Computed values

rhombohedral AlBiO₃; DFT-PBEsol; atomic volume 11.0 Å^3/atom
NbO₆RuSr₂ (Fm-3m, cubic); DFT-PBEsol; atomic volume 12.4 Å^3/atom
hexagonal B₂Hf; DFT-r2SCAN; atomic volume 9.9 Å^3/atom [experiment: volume = 9.90 Å³/atom (diffraction)]
MoCo3Pt4 (I4/mmm); EAM (force field); atomic volume 13.5 Å^3/atom
Ti3Pt (Pm-3m); EAM (force field); atomic volume 16.9 Å^3/atom [experiment: Ti3Pt (Pm-3n): volume = 15.91 Å³/atom (diffraction)]
GaSSc₂ (P6₃/mmc, hexagonal); DFT-r2SCAN; atomic volume 19.4 Å^3/atom
CoNiPt₂Ru₂V₂ (Pmmm, orthorhombic), 2/2 SL; MACE-MPA-0 (machine-learned potential); atomic volume 13.3 Å^3/atom
Mn₂Ta₄VW (P4/mmm, tetragonal), 1/1 SL; SevenNet-0 (machine-learned potential); atomic volume 15.3 Å^3/atom
CoFe₄NiPt₆ (P4/mmm, tetragonal), 1/1 SL; DFT-PBEsol; atomic volume 13.2 Å^3/atom
Cs2BiSbTe4 (Pm), 1 + 1 superlattice; DFT-PBEsol; atomic volume 39.0 Å^3/atom
AsGa₃Sb₂ (F222, orthorhombic); MACE-MPA-0 (machine-learned potential); atomic volume 22.4 Å^3/atom
NOTi₄Zn₂ (Amm2, orthorhombic), 1/1 SL; DFT-PBEsol; atomic volume 12.3 Å^3/atom
AgCuGaRuSc₄ (R-3m, rhombohedral), 2/2 SL; SevenNet-0 (machine-learned potential); atomic volume 18.3 Å^3/atom
As₄HgMg₄Zn (P3m1, trigonal), 2/2 SL; DFT-r2SCAN; atomic volume 20.8 Å^3/atom
S₄SnTi (I-4, tetragonal), 1/1 SL; DFT-PBEsol; atomic volume 25.3 Å^3/atom
AgAuBaCuPt₂ (Cccm, orthorhombic), 1/1 SL; DFT-HSE06; atomic volume 20.2 Å^3/atom
TiW (Pm-3m, cubic); WC; atomic volume 15.7 Å^3/atom
PbMgSeTe (P63mc); SG4; atomic volume 31.0 Å^3/atom
Al₂Cr₅Mo (P-4m2, tetragonal); DFT-r2SCAN; atomic volume 12.4 Å^3/atom
CoNb₃ (Pm-3n, cubic); DFT-HSE06; atomic volume 15.9 Å^3/atom
Fe3Al (Pm-3n); DFT (LDA); atomic volume 11.1 Å^3/atom
Ag₂SSeTl₂ (P4mm, tetragonal), 1/1 SL; rev-vdW-DF2; atomic volume 24.3 Å^3/atom
Ti4CN (I-4m2), 1 + 1 superlattice; CHGNet 0.3.0 (machine-learned potential); atomic volume 12.9 Å^3/atom
AuCsTe (Cmcm, orthorhombic); DFT-PBEsol; atomic volume 41.5 Å^3/atom [experiment: AuCsTe (Pmma): volume = 39.55 Å³/atom (diffraction)]